{"formula": "trigonal bismuth(III) sulfide (Bi₂S₃)", "sg": "P3̄c1, #165", "xc": "rev-vdW-DF2", "volume [Å3/atom]": 27.5, "measured": "Bi2S3 (Pnma): volume 25.35 Å³/atom (diffraction)"}